Simulation summary

1. WHf2VO8 [Pm], keeping the WTi2VO8 lattice: DFT-PBEsol mean nearest-neighbour (NN) spacing 1.929 Å, average nearest-neighbor distance at the 6-coordinate Hf site 2.012 Å
2. NaSe2NbO7 [Cmcm]: r2SCAN+D3(BJ) volume per atom 14 A^3/atom
3. rock salt magnesia, (001) plane strained biaxially by +0.8%: rigid-ion Morse (force field) volume per atom 10 A^3/atom [experiment: unstrained MgO (Fm-3m): volume 9.35 Å³/atom (300 K, diffraction)]
4. ordered Ta0.5Nb0.5N [Amm2]: MACE-MPA-0 (machine-learned potential) volume per atom 11 A^3/atom
5. γ'-MoC [P63/mmc]: DFT-r2SCAN E_form -0.1 eV atom⁻¹ [experiment: MoC (phase not stated): formation enthalpy -28.5 kJ/mol (298.15 K)]
6. tungsten disulphide [P63/mmc], (0001) in-plane biaxial strain of +3%, no out-of-plane cell relaxation: PBE+D3(BJ) mean nearest-neighbour (NN) spacing 2.429 Å, min. W–1NN distance 2.429 Å, distance from W to its farthest first-shell neighbor 2.429 Å
7. cesium silver bismuth chloride double perovskite: DFT-PBE volume per atom 33 A^3/atom [experiment: volume 31.43 Å³/atom (293 K, diffraction)]
8. Hf2SnSiO8 [Pm]: PET-OMat-S (machine-learned potential) lowest Γ-point phonon frequency excluding acoustic modes (imaginary reported as negative) -138.8 1/cm